TiVO4 (space group Cmmm, no. 65), -2.4% biaxial strain in the (100) plane
functional: GGA-PBEsol
V/N: 10 Å³ per atom

K2HgSnBr6 (space group P4/mmm, no. 123)
functional: GGA-PBE
N(E) within ~0.2 eV of E_F: 0.102 states/eV per atom

In3AlGaAs5 (space group Cm, no. 8), -0.5% uniaxial strain along [010]
functional: GGA-PBEsol
remark: doubtful: the gap is so narrow that the bands may be crossed or inverted
calculated min. direct gap: 0.080 eV

GaAlN2 (space group P3m1, no. 156)
functional: PBEsol+D3(BJ)
V/N: 11 Å³ per atom

2H-SiC (space group P63mc)
functional: GGA-PBEsol
remark: without LO-TO splitting
top zone-centre optical mode: 828 cm-1
measured: SiC (3-layer polytype, F-43m): highest zone-centre phonon = 795 cm⁻¹ (Raman)

PtNiSi2 (space group P21, no. 4), +2% biaxial strain in the (001) plane
functional: GGA-PBE
remark: doubtful
elastic strain energy: 5.612 meV per atom

Sc3InGaN5 (space group Cm, no. 8), -2.4% biaxial strain in the (001) plane
functional: GGA-PBEsol
longest Sc bond length in the first coordination shell: 2.321 angstrom
strain component in the direction normal to (001): 2.339 %

cubic ReO3 (space group Pm-3m, no. 221)
functional: BLYP+U
minimum optical phonon frequency ω_min at the Γ point (imaginary modes negative): 326.1 cm-1

BaCaMg4As4 (space group P2/m, no. 10), -1.6% biaxial strain in the (001) plane
functional: HSE06@PBE
calculated energy gap: 1.6 eV

L12 Pt3Mn, spins alternating (001) planes
functional: GGA-PBE
magnetic moment per atom: 0.0 μB/atom
measured: Pt3Mn (Cu3Au type, Pm-3m): saturation moment per atom = 1.03 μB (77 K)

Ge2Ga2Te5 (space group P-3m1, no. 164)
functional: r²SCAN+rVV10
N(E) within ~0.2 eV of E_F: 0.339 states/eV per atom

PbHgSe2 (space group P3m1, no. 156)
functional: LDA
harmonic mean of the directional hole effective masses: 0.435 m_e